Compound; Symmetry; Case; Method; Remark; Cell volume per atom [Å3/atom]; experiment
trigonal Mo3ReS4Se4; No. 156; -; GFN1-xTB (tight binding); doubtful: it relaxed to a cell whose proportions differ from the given one's by over 8%; 18.7; -
trigonal titania; No. 152; -; DFT-PBE; -; 19.1; TiO2 (P42/mnm): volume = 10.40 Å³/atom (diffraction)
2H-SiGe; -; -0.75% [1-100] uniaxial strain; DFT (LDA); -; 20.5; -
Al2MnAg; P4/mmm; -; PET-OMat-S (machine-learned potential); -; 14.8; -
rhombohedral Ga4AlPAs4; No. 160; (0001) in-plane biaxial strain of +1%; SevenNet-0+D3(BJ) (machine-learned potential); -; 22.6; -
delta-titanium mononitride; -; -; DFT-r2SCAN; -; 9.5; volume = 9.49 Å³/atom (diffraction)
rhombohedral TaWNi3Cu; No. 160; -; DFT (LDA); -; 12.0; -
W3MoO12; R-3; -1% biaxial strain in the (11-20) plane; DFT-PBE; -; 13.8; -